Computed values

We ran r²SCAN on a (31-2)-oriented TaSc4N5 surface in C2/m, No. 12 and found that its work function is 2.17 eV. When Sn2ZrO6 in Pmn21, No. 31 is calculated with r²SCAN, the calculated band-gap energy is 2.38 eV. We ran r2SCAN+U on V3CrAl2O12 in C2/m, No. 12 and found that its calculated density is 3.84 g/cm³. We ran r2SCAN+U on Ti4Co3CaO12 in R3, No. 146 (remark: the magnetic order is undecided) and found that its maximum magnetic moment on an individual atom is 2.58 Bohr magnetons, its magnetization is 0.51 T and its min(E_non-FM) − E_FM is 0.0 meV per magnetic atom. Experiment gives Ti4Co3CaO12 (Im-3) an ordered moment of 3.76 μB (for Co, 1.6 K, neutron powder diffraction). We ran r2SCANh on BaPbTi2O6 in P63mc (remark: without LO-TO splitting) and found that its highest phonon wavenumber at q = 0 (without LO–TO splitting) is 825 cm^-1. When Al6Ga4Pb3GeO20 in C2/m, No. 12 (temperature: 300) is calculated with Boltzmann equation in PET-MAD, on a structure that the potential relaxed and DFT didn't, the fractional contribution of the wave-like channel to κ_ph at T = 300 K from the BTE using a machine-learning potential (MLP) is 32.00 %, the τ_4ph⁻¹/τ_tot⁻¹ for heat-carrying phonons at T = 300 K (machine-learned potential, Boltzmann equation) is 9.0 %, the MLIP-BTE mean free path Λ_50 at 50% thermal conductivity accumulation at 300 K is 2.5 nm, the κ_L along a at 300 K (MLIP, BTE) is 1.75 W/m·K, the lattice thermal conductivity along the b axis at 300 K from the Boltzmann transport equation with a machine-learning potential is 1.76 W/m·K and the c-axis lattice thermal conductivity at 300 K from the Boltzmann transport equation with a machine-learned potential is 1.58 W/m·K. When 3R-InCuO2 is calculated with r²SCAN, the lattice thermal conductivity along the most conductive direction at 300 K (BTE, r2SCAN) is 37.50 W/m·K and the r2SCAN gain in phonon thermal conductivity at 300 K with all elements monoisotopic is 2.5 %. We ran r²SCAN on Zr4LiN5 in I4/m, No. 87 and found that its energy width ΔE of the transparent range above the lowest plasmon resonance is 0.08 eV, its width of the energy window where the principal components of Re ε differ in sign is 0.01 eV, its chroma is 37, its CIE 1976 lightness (L*) is 54, its CIELAB red–green component is 36 and its CIE 1976 colour parameter b* is 7. When TiAl2Ca3Si3O13F2 in P-1, No. 2 is calculated with an independent-particle absorption spectrum (r2SCAN, shifted to HSE06's gap), the calculated optical absorption edge minus bandgap is 0.05 eV, the birefringence at a wavelength of 589 nm is 0.065 and the n at 589 nm is 1.76. When Tl2MgNiGaAl9F36 in P-1 is calculated with r²SCAN, the formation energy from the elements is -3.55 eV/atom. We ran AMSET (on r2SCAN's bands) on Al2BiSe4 in P4/nnc, No. 126 and found that its μ_n (photodiode) is 4.3 cm²/(V s) and its μ_h (photodiode) is 2.8 cm²/(V s). We ran Boltzmann equation in r2SCAN+rVV10 on GaBe2LiSe4 in Pc, No. 7 and found that its proportion of κ_L due to wave-like phonon tunnelling at 300 K (Boltzmann equation, r2SCAN) is 0.63 %, its ratio of largest to smallest principal lattice thermal conductivity at 300 K from the phonon Boltzmann equation at the r²SCAN level is 1.20, its lattice thermal conductivity along the least conductive direction at 300 K (BTE, r2SCAN) is 12.96 W/m·K, its ⟨Γ/ω⟩ (phonon BTE, r2SCAN, 300 K) is 0.75 % and its average κ_lat (r2SCAN+vdW, 300 K) is 14.4 W/m·K. When the (100) surface of α-MnS in Fm-3m is calculated with r2SCAN+rVV10, the ionization energy is 5.04 eV. We ran r2SCAN+U on WRuO4 in Cmmm, No. 65 and found that its formation energy from the elements is -1.68 eV/atom. When MoInO3 in R3c, No. 161 is calculated with r2SCAN+U, the calculated density is 6.89 g/cm³ and the ΔE vs. competing phases is 38 meV/atom. We ran Slack's formula on r2SCAN's elastic constants on SiB4O8 in C2 and found that its lattice thermal conductivity at 300 K from the Slack model is 45.4 W/m·K.